DFT results

With DFT-r2SCAN, we obtain for CuF4Sr (space group I4/mcm, No. 140) an E_form of -3.1 eV per atom.
Calculations on CuFNbO3 (space group P-1, No. 2) with r2SCAN+U+rVV10 yield a cell volume per atom of 12 Å³/atom. Experimentally, it has a volume of 12.44 Å³/atom (diffraction).
With DFT-r2SCAN, we obtain for Co2Lu2Zn (space group Cmmm, No. 65) a bulk modulus B of 81 GPa.
With derived from AMSET without the carriers' screening of phonons (r2SCAN's bands fitted to HSE06's, with spin-orbit coupling), and from the phonons' Boltzmann equation (r2SCAN+rVV10), we obtain for MgZn3S4 (space group P-43m) a dimensionless figure of merit at 600 K, optimised over electron concentration, with the phonon thermal conductivity scaled from 300 K of 0.0211.
Calculations on CTi2Tl MAX phase with DFT-r2SCAN yield an intermediate principal plasma energy normalized to the largest of 1, a solar-weighted absorptance of a planar surface of 46 %, a T_vis (daylight, 200 nm thick film) of 0.00 %, a −ε1/ε2 at 555 nm of 0.00, a power reflection coefficient at 555 nm of 53 % and an absolute reflectance anisotropy between polarizations at 555 nm of 2 points.
Calculations on a (100)-oriented OReSc3 surface (space group C2/m, No. 12) with DFT-r2SCAN yield a surface energy σ of 1.4 J/m2.
Calculations on Cd2P3SbSn2 (space group C2, No. 5) with DFT-HSE06 yield a calculated min. direct gap of 0.80 eV.
Calculations on Al3Ba3N5 (space group P-1, No. 2) with DFT-r2SCAN (remark: without LO-TO splitting) yield a highest Γ-point phonon frequency of 742 cm-1.
With Ziman's formula (on r2SCAN's electron-phonon coupling, with PBEsol's spin-orbit correction), we obtain for FePTa (space group Pnma, No. 62) a temperature coefficient of the phonon-limited resistivity at 300 K (r2SCAN, with any spin-orbit correction) of 0.402 % per K.
Calculations on AgLaPt3Y3 (space group Pmm2, No. 25) with Meep, on r2SCAN yield a wire grid polarizer contrast ratio at 248 nm of 25.5 dB and a transmission of the wire grid at 248 nm of 45 %.
With the Bethe-Salpeter equation (on r2SCAN's bands), we obtain for tetragonal dimagnesium cobalt pentahydride a lowest singlet exciton binding energy from the Bethe–Salpeter equation of 0.209 eV, a ΔEST of 239.2 meV, a splitting between the lowest singlet and the first non-dark singlet of 34 meV and a first bright exciton energy above S1 of 34 meV.
Calculations on GaO6TaTi (space group P42nm, No. 102) with DFT-r2SCAN yield an E_form of -2.9 eV per atom.
Calculations on a (112)-oriented CoGeZr surface (space group Pnma, No. 62) with DFT-r2SCAN yield a surface energy σ of 2.0 J/m2.
Calculations on rubidium aluminate (space group Fd-3m, No. 227) with r2SCAN+rVV10 yield a bulk modulus B of 103 GPa.
With DFT-r2SCAN, we obtain for BeMgS2 (space group I-42d, No. 122) a ρ_calc of 2.23 g/cm³, a formation energy with respect to competing phases of 63 meV per atom and a cohesive energy of the solid of 4.24 eV per atom.
Calculations on barium aluminum borate difluoride (space group P-62c, No. 190) with r2SCANh yield a calculated min. direct gap of 8.31 eV, a calculated Eg^SOC of 8.18 eV, a ρ_calc of 4.50 g/cm³ and a formation energy with respect to competing phases of -20 meV per atom. In the lab, it shows an optical gap of 7.52 eV (UV absorption edge).
With HSE06 with independent particles, at long wavelengths, we obtain for CuKS4Y2 (space group Cmcm, No. 63) a HSE06 independent-particle birefringence in the long-wavelength limit of 0.096 and a zero-frequency refractive index n(0) from HSE06 bands in the IPA of 2.30.
Calculations on the (221) surface of USi3 (space group Pm-3m) with DFT-r2SCAN yield a surface energy σ of 1.4 J/m2.
Calculations on PS2 (space group P21, No. 4) with r2SCAN+rVV10 yield a bulk modulus B of 15 GPa.
Calculations on BeCd3Se4 (space group P-43m, No. 215) with r2SCAN+rVV10 yield a cell volume per atom of 25 Å³/atom.
Calculations on a (211)-oriented CuInMg2S4 surface (space group I-42m, No. 121) with DFT-r2SCAN yield a surface energy σ of 0.7 J/m2.
With DFT-r2SCAN, we obtain for LiTCB (space group P-43m, No. 215) an E_form of 0.0 eV per atom.
With DFT-r2SCAN, we obtain for CuPZr4 (space group P4/mcc, No. 124) a ρ(300 K) for 8 nm × 8 nm wire (r2SCAN, SOC-corrected where applicable) of 51.5 uOhm cm, an electron Drude lifetime τD at T = 300 K from r2SCAN, with spin–orbit correction if any of 8.1 fs, a phonon contribution to the resistivity at 77 K from Ziman's formula with the r2SCAN functional and any spin-orbit coupling (SOC) correction of 10.33 uOhm cm, a r²SCAN intraband plasma frequency with spin-orbit coupling correction, if any of 3.06 eV, a temperature coefficient of the phonon-limited resistivity at 300 K (r2SCAN, with any spin-orbit correction) of 0.361 % per K and a resistivity anisotropy ρ_max/ρ_min (r2SCAN, with any spin-orbit correction) of 2.03.
Calculations on the (332) surface of Fe8Co (space group I4/mmm) with DFT-r2SCAN yield a vacuum work function of 4.1 eV.
With r2SCAN's bands fitted to HSE06's (with spin-orbit coupling), we obtain for lead orthoarsenate (space group P21/c, No. 14) a band gap used in the calculation (HSE06 with spin-orbit coupling) of 4.42 eV.
Calculations on Sr3Se2S (space group Cc) with r2SCAN+rVV10 yield a r2SCAN-BTE phonon thermal conductivity at 300 K, maximised over all directions of 2.54 W m⁻¹ K⁻¹.
With r2SCAN+rVV10, we obtain for CaHgSn (space group P63mc, No. 186) a ρ_calc of 7.70 g/cm³, a formation energy with respect to competing phases of -49 meV per atom, a cohesive energy of the solid of 2.77 eV per atom and a DOS(EF) of 0.11 per eV per atom.
With DFT-r2SCAN, we obtain for Ca5Sn3O (space group I4/mcm) an E_form of -1.3 eV per atom.
Calculations on Ag10CaZn2 (space group Fmmm, No. 69) with DFT-r2SCAN yield a bulk modulus B of 89 GPa.
With DFT-r2SCAN, we obtain for a (11-3)-oriented double perovskite La2MgO6Sn surface an IP of 6.2 eV.
Calculations on BSiY (space group P-6m2, No. 187) with DFT-r2SCAN yield an E_form of -0.7 eV per atom.
With r2SCAN+rVV10, we obtain for a (120)-oriented diphosphorus pentaselenide surface (space group P21/c, No. 14) a surface energy σ of 0.2 J/m2.